| Crystal | Space group | System | observed | Functional | Remark | Result |
|---|---|---|---|---|---|---|
| Au8AgIn2 | Immm, #71 | - | - | WC | - | density of states within about 0.4 eV of the Fermi level 0.323 states/eV per atom |
| Si2GeSn | P-3m1 | neutral Si-on-Sn antisite, 32-atom cell | - | HSE06 | - | computed widest gap near the Fermi level 0.567 eV; computed gap between filled and empty levels 0.567 eV |
| ordered CdS0.5Se0.5 | Pmm2, #25 | Cl_{S} (site 2 of 2), 1 in 6 | - | HSE06 | doubtful: it includes the strain energy of another functional's geometry | substitution energy 0.8 eV |
| VRu | - | film with its surfaces parallel to the (110) planes, about 8 Å thick, with Cu for the outermost Ru | - | r2SCAN | - | density of states within about 0.2 eV of the Fermi level 0.891 states/eV per atom; spin polarisation near the Fermi level 53.04 %; largest spin moment on one atom 2.107 μB |
| ZrTa3C4 | Pmmm, #47 | Hf_{Zr}, 1 in 4 | - | HSE06 | doubtful: it includes the strain energy of another functional's geometry | substitution energy -0.1 eV |
| TiPt8 | I4/mmm, #139 | - | a = 8.312, c = 3.897 Å (diffraction) | r2SCAN | - | lattice constant a 8.350 Å; lattice constant c 3.912 Å |
| RhPtCuAl | F-43m, #216 | Ga_{Pt}, 1 in 8 | - | LDA | - | density of states within about 0.4 eV of the Fermi level 0.309 states/eV per atom |
| (0 0 1) NiSeS surface | P213, #198 | 11.3 Å film | - | HISS | doubtful | computed band gap 0.4 eV |
| Mn2Fe2NiPd2 | I4mm, #107 | - | - | MACE-MPA-0 (machine-learned potential) | - | shear modulus (Hill average) 52.15 GPa; Young's modulus (Hill average) 136.9 GPa; highest zone-centre vibration of the computed cell 237.9 cm⁻¹; Poisson's ratio (Hill average) 0.312; longitudinal speed of sound in a polycrystal 4.578 km/s; transverse speed of sound in a polycrystal 2.393 km/s |
| L10 CoPt | - | - | - | PBEsol+DMFT | - | largest lasting moment of a d shell in the paramagnet 1.414 μB; largest instantaneous moment of a d shell 1.851 μB |
| Ti3Pd2Al2 | R-3m, #166 | - | - | r2SCAN | - | density of states within about 0.4 eV of the Fermi level 0.520 states/eV per atom; spin polarisation near the Fermi level 25.10 %; largest spin moment on one atom 1.292 μB |
| Y2C3N6 | C2/m, #12 | Ag_{Y}, 1 in 6 | - | AM05 | doubtful: it includes the strain energy of another functional's geometry | substitution energy 9.3 eV |
| (10-10) Hf2Mn3Ge surface | P63/mmc, #194 | 4.3 Å film | - | PBEsol | - | magnetic moment 0.7 μB per atom |
| Y2ScAs2 | P4/mbm, #127 | Al_{As}, 1 in 12 | - | r2SCAN | - | substitution energy 2.6 eV |
| ScZr4 | C2/m, #12 | H_{i}^0, 30-atom cell | - | r2SCAN | - | largest shift of a host atom 0.023 Å |
| K3NaAg2SbBi | Pm, #6 | - | - | HSE06 | - | formation energy -0.4 eV per atom |